When P substituting for Te in a sheet of PtTe2 (4.17% P) is calculated with PW91, the ionization potential (IP) is 4.6 eV.
When a (100) slab of monoclinic InGaO3 (space group C2/m) (12.7 Å slab) is calculated with PBEsol, the ionization potential (IP) is 6.7 eV.
When the (010) surface of SnSiO4 (space group Cmmm) (12.9 Å film) is calculated with PW91, the ionization potential (IP) is 7.2 eV.
We ran r²SCAN on a (110) slab of zinc-blende Si0.5Ge0.5 (space group F-43m) (3.9-Å-thick slab passivated with hydrogen) and found that its ionization potential (IP) is 5.1 eV.
When a nanosheet of r-boron nitride (2-layer) is calculated with TPSS (remark: doubtful), the ionization potential (IP) is 5.7 eV.
We ran HSE06@PBE on a thin (110)-oriented layer of cadmium monosulfide (around 10 angstroms thick, outermost sulfur swapped out for selenium) and found that its ionization potential (IP) is 6.3 eV.
When the (100) surface of MgSiO3 (space group C2/m) (10.3 Å film) is calculated with PBEsol, the ionization potential (IP) is 6.5 eV.
When a nanosheet of Sb2SeTe2 (space group R3m) (3-layer) is calculated with LDA (remark: doubtful), the ionization potential (IP) is 5.5 eV.
We ran PBE on a (11-20) slab of ordered CdS0.5Se0.5 (space group R3m) (4.3 Å slab) and found that its ionization potential (IP) is 5.9 eV.
We ran WC on a neutral H vacancy in a sheet of anhydrous lithium hydroxide (24-atom supercell) (remark: doubtful) and found that its ionization potential (IP) is 5.3 eV.
We ran PBEsol+D3(BJ) on the (11-20) surface of Ga2PAs (space group P3m1) (5.9 Å film) and found that its ionization potential (IP) is 5.4 eV.
When a nanosheet of ordered Cd0.5Zn0.5Cl2 is calculated with HSE03, the ionization potential (IP) is 8.7 eV.
When a nanosheet of ordered W0.5Mo0.5S2 (space group Pm) (4-layer) is calculated with HSE06@PBE (remark: doubtful), the ionization potential (IP) is 5.4 eV.
We ran RPBE on a (010) slab of niobium vanadium oxide (NbVO5) (space group Cm) (5.6 Å slab) and found that its ionization potential (IP) is 6.2 eV.
We ran LDA on a nanosheet of ε-indium(II) selenide (space group P-6m2) (2-layer) and found that its ionization potential (IP) is 5.9 eV.
When WS2 (R3m) is measured, the ionisation energy is 5.74 eV (film, 1 layer). When a sheet of WS2 (space group P63/mmc) (2 layers) is calculated with PBE+SOC, the ionization potential (IP) is 5.3 eV.
When a nanosheet of tin platinum sulfide (SnPt2S6) (space group C2/m) (2-layer) is calculated with r2SCAN+rVV10, the ionization potential (IP) is 6.4 eV.
When a sheet of WSeTe (space group P63mc) (3 layers) is calculated with LDA (remark: doubtful), the ionization potential (IP) is 5.3 eV.
When a (11-20) slab of KO3Br (space group R3m) (6.0 Å slab) is calculated with HSE06@PBE, the ionization potential (IP) is 7.9 eV.
We ran PBE on a (10-10) slab of gallium vanadium carbide (GaVC2) (space group P63mc) (11.4 Å slab) and found that its ionization potential (IP) is 3.9 eV.
We ran HSE06 on a neutral Te vacancy (site 5 of 6) in a sheet of BiSb3Te6 (20-atom cell) (remark: doubtful: the run may have ended in a false, metastable or unconverged electronic or spin state) and found that its ionization potential (IP) is 4.9 eV.
When a (110) slab of niobium(III) nitride (space group I41md) (5.1 Å slab) is calculated with PBEsol, the ionization potential (IP) is 3.1 eV.
When a (11-20) slab of lanthanum yttriate (space group P3m1) (3.8 Å slab) is calculated with HSE06@PBE, the ionization potential (IP) is 5.5 eV.
When a (11-20) slab of SnGe2Se3 (space group P3m1) (8.0 Å slab) is calculated with PBE, the ionization potential (IP) is 4.7 eV.
We ran PBE+D3(BJ) on a (001) slab of ordered Sn0.5Ge0.5O2 (space group P2/c) (7.6 Å slab) and found that its ionization potential (IP) is 7.3 eV.
We ran HSE06@PBE on a (100) slab of BaCdSbF (space group P4/nmm) (4.6 Å slab) and found that its ionization potential (IP) is 4.0 eV.
When a (110) slab of cesium thallium iron fluoride (Cs2TlFeF6) (space group Fm-3m) (6.6 Å slab) is calculated with PBE, the ionization potential (IP) is 5.4 eV.
When a sheet of VOCl (space group Pmmn) (1 layer) is calculated with r2SCAN+D3(BJ), the ionization potential (IP) is 5.7 eV.
We ran HSEsol on a nanosheet of GeBiSbTe4 (space group R3m) (number of layers: 1) (remark: doubtful) and found that its ionization potential (IP) is 5.5 eV.
We ran PBEsol on the (0001) surface of Mo3TlTe3 (space group P63/m) (9.1 Å film) and found that its ionization potential (IP) is 4.5 eV.
We ran WC on a (110) slab of ordered Hf0.5Ti0.5NiSn (space group Pmn21) (11.5 Å slab) and found that its ionization potential (IP) is 3.9 eV.
When a (100) slab of BiCuSeO (space group P4/nmm) (4.0 Å slab) is calculated with PBEsol, the ionization potential (IP) is 3.8 eV.